Simulation summary

| formula | space group | functional | result | expt. |
|---|---|---|---|---|
| CoK2CsH6 | No. 148 | DFT (r2SCAN) | m_e* in the ab plane 0.67 m_0; electron effective mass m_e* along the c direction 0.72 m_0 | - |
| 1T-HfSe2 | No. 164 | GW (G0W0@r2SCAN) | calculated minimum vertical gap between the valence and conduction bands 2.52 eV; Z_VBM 0.77; Z(CBM) 0.77; calculated E_g (with SOC) 1.32 eV; calculated smallest direct gap including spin–orbit coupling (SOC) 2.28 eV | smallest direct gap = 2.02 eV (1T, reflectivity), band gap = 1.1 eV |
| Sr2CdSnCl8 | P2/m | r2SCAN+rVV10 | hole mass m_h at 2 degrees from [101] 0.99 m_0; effective hole mass parallel to b 1.2 m_0; hole mass m_h at 4 degrees from [10−1] 6.0 m_0 | - |
| Ir2Mg3Sr4 | No. 12 | DFT (r2SCAN) | real permittivity ε′ at 633 nm -4.7; imaginary part of the relative permittivity at 633 nm 10 | - |
| AlPd12Hf3 | No. 123 | DFT (r2SCAN) | Al-site V_zz 0.01 ×10²¹ V/m² | - |
| cubic double perovskite InSr2SbO6 | - | r2SCAN + spin-orbit coupling | split-off energy Δ_so 0.018 eV; hole-band spin splitting 0.00 meV; linear spin-splitting coefficient for holes 0.00 eV Å; spin-orbit-induced spin splitting in the conduction band 0.00 meV; linear spin-splitting coefficient of the conduction band 0.00 eV Å | - |
| Ga4NiCo2Y | No. 166 | DFT (r2SCAN) | Ni-site V_zz -1.15 ×10²¹ V/m²; EFG asymmetry parameter η at the Ni site 0.19; Ni quadrupolar coupling magnitude 4.52 MHz; highest Ni NQR frequency 2.27 MHz | - |
| Bi2GeTe4 | No. 166 | r2SCAN+rVV10 | energy separation between the two highest valence bands 0.38 eV | - |
| MgTlRbCl4 | No. 11 | hybrid DFT (HSE06) | calculated energy band gap 4.85 eV | - |
| Y2SeS | No. 160 | DFT (r2SCAN) | Se-site V_zz 2.14 ×10²¹ V/m²; EFG asymmetry parameter η at the Se site 0.00; S-site V_zz -0.90 ×10²¹ V/m²; EFG asymmetry parameter η at the S site 0.00; S quadrupolar coupling magnitude 1.51 MHz; highest S NQR frequency 0.756 MHz | - |
| BiFrF6 | No. 148 | DFT (r2SCAN) | effective hole mass parallel to the ab plane 6.5 m_0; hole effective mass along the c axis 13 m_0 | - |
| LiGdSn | P63mc | DFT (r2SCAN) | degree of spin polarisation at the Fermi energy 2 % | - |
| K2TlBiCl6 | R3 | r2SCAN+rVV10 | m_e* in the ab plane 1.7 m_0; electron effective mass m_e* along the c direction 1.2 m_0 | - |
| InGeSbO6 | No. 102 | DFT (r2SCAN) | average Bader charge of In 2.05 e; average Bader charge of Ge 2.58 e; average Bader charge of Sb 3.09 e; average Bader charge of O -1.29 e | - |
| AlCa6N5 | No. 193 | DFT (r2SCAN) | effective hole mass parallel to the ab plane 1.9 m_0; hole effective mass along the c axis 5.5 m_0 | - |
| TlAuBr6 | P-1 | r2SCAN+rVV10 | avg. Bader vol. (Tl) 21.7 Å³; avg. Bader vol. (Au) 23.9 Å³; avg. Bader vol. (Br) 34.8 Å³ | - |